Simulation summary

When Ag₂SiSe₂Te (Cmc2₁) is calculated with r2SCAN meta-GGA, the lowest ω_opt(Γ) (< 0 if imaginary) is 24.57 cm-1.

We ran PET-OMat-S (machine-learned potential) on Al₄InN₄As (R3m) and found that its mean atomic volume is 14 Å^3/atom.

We ran DFT (PBEsol) on zinc monoxide (-1.5% biaxial strain in the (10-10) plane) and found that its strain energy is 3.006 meV/atom and its average in-plane stress (tensile positive) is -2.701 GPa.

We ran HSE03 on ZnMg₂O₃ (I4/mmm) and found that its theoretical minimum direct band gap is 4.920 eV.

When Zn₅SSe₂Te₂ (R3m) is calculated with PET-OMAD-S (machine-learned potential), the enthalpy of formation is -0.3 eV/atom.

We ran AM05 on B2 cobalt monoaluminide (Pm3̄m) and found that its mean atomic volume is 11 Å^3/atom.

When CoSi (Pnma) (-2.4% biaxial strain in the (001) plane) is calculated with MACE-MPA-0 (machine-learned potential), the mean atomic volume is 11 Å^3/atom.

When L21 AlCo₂Mn is calculated with DFT-LDA, the density of states within about 0.2 eV of the Fermi energy is 0.554 states/eV per atom, the average band velocity magnitude at EF is 1.564 10⁵ m/s, the spin polarization P close to the Fermi level is 84.92 % and the maximum site-projected spin moment is 2.508 Bohr magnetons.

We ran PET-MAD-S 1.6 (machine-learned potential) on carborundum (Imm2) (at 10 GPa) (remark: without LO-TO splitting) and found that its highest Γ-point phonon frequency is 957 cm-1. As measured, SiC (3C (zinc blende), F-43m) at ambient pressure has a highest zone-centre phonon of 797.5 cm⁻¹ (292 K, FTIR reflectance).

When AlIn₄As₃Sb₂ (R3m) is calculated with DFT (PBEsol), the enthalpy of formation is -0.1 eV/atom.

When AuNi₄Ti (F4̄3m) is calculated with r2SCAN+rVV10, the mean atomic volume is 12 Å^3/atom.

When ZrSiC₂ (P3m1) (at 10 GPa) is calculated with PET-OMat-S+D3(BJ) (machine-learned potential) (remark: without LO-TO splitting), the highest Γ-point phonon frequency is 831 cm-1.